Calculations on CdH2F4 [Fddd] with PET-MAD-S 1.6 (machine-learned potential) yield a volume of 10.2 Å3/atom. Experiment gives C14H8Se2 (P21/c) at ambient pressure a volume of 12.07 Å³/atom (298 K, diffraction). Calculations on C14H8Se2 [P21/c] (under an applied pressure of 1.5 GPa) with PET-OMAD-S+D3(BJ) (machine-learned potential) yield a volume of 9.9 Å3/atom. Calculations on UPt4B [P6/mmm] (+0.5% biaxial strain in the (11-20) plane) with HSE06 yield a volume of 16.2 Å3/atom. As measured, Ni3Nb (Pmmn) has a volume of 12.32 Å³/atom (diffraction). Calculations on Ni3Nb [P63/mmc] with SOGGA11 yield a volume of 12.9 Å3/atom. Calculations on MgP2 [Cmce] with TM yield a volume of 18.3 Å3/atom. Calculations on Au3Pd2La2 [C2/m] (-1.5% equibiaxial strain in (010)) with PET-OMAD-S (machine-learned potential) yield a volume of 20.9 Å3/atom. Calculations on CoTa7 [Pm-3] (-0.75% equibiaxial strain in (001)) with PET-OMAD-S (machine-learned potential) yield a volume of 16.8 Å3/atom. Calculations on TiHfCa3O7 [I4mm] with r²SCAN yield a volume of 13.0 Å3/atom. Calculations on O (oxygen) [Cmme] with r²SCAN+D3(BJ) (remark: doubtful) yield a volume of 11.8 Å3/atom. In experiments on unstrained C7H6ClN3O4S2 (P1), the volume is 11.34 Å³/atom (130 K, diffraction). Calculations on chlorothiazide (C7H6ClN3O4S2) [P1] (+1% equibiaxial strain in (001)) with r²SCAN+D3(BJ) yield a volume of 11.3 Å3/atom. With r²SCAN, we obtain for NbTaSr2N2O4 [I4] a volume of 13.3 Å3/atom. With PBEsol, we obtain for ScYSe2O6F2 [Pm] (+1.6% equibiaxial strain in (010)) a volume of 15.7 Å3/atom. With AM05, we obtain for TiPd2 [I4/mmm] a volume of 14.9 Å3/atom. Calculations on Ag2AlGaSe4 [I-4] (-0.8% biaxial strain in the (001) plane) with r²SCAN yield a volume of 24.6 Å3/atom. Calculations on Sn5S2SeTe2 [R-3m] (at 4 GPa) with PBEsol yield a volume of 25.3 Å3/atom. With r²SCAN, we obtain for Ag2HgSiS3Te [Cm] (-2% biaxial strain in the (010) plane) a volume of 23.9 Å3/atom. Calculations on As2SSe2 [C2/m] (under an applied pressure of 0.5 GPa) with vdW-DF-cx yield a volume of 22.9 Å3/atom. Calculations on Zr2Ir3CuSi4 [P-4m2] with HSEsol yield a volume of 15.2 Å3/atom. With SOGGA11, we obtain for SnAg8 [I4/mmm] a volume of 19.2 Å3/atom. Experiment gives SO2 (Aea2) a volume of 18.45 Å³/atom (143 K, diffraction). Calculations on SO2 (sulfur dioxide) [Fm-3m] with rev-vdW-DF2 yield a volume of 9.8 Å3/atom. Calculations on Ga4HfSc [F-43m] with PET-OMAD-S (machine-learned potential) yield a volume of 16.6 Å3/atom. With MACE-MPA-0 (machine-learned potential), we obtain for Al3Ga2PAs4 [Imm2] a volume of 22.9 Å3/atom. With PET-OMat-S (machine-learned potential), we obtain for CoV4Se8 [C2/m] a volume of 18.5 Å3/atom. With N12, we obtain for AgCuCo [I4mm] (under an applied pressure of 8 GPa) a volume of 12.5 Å3/atom.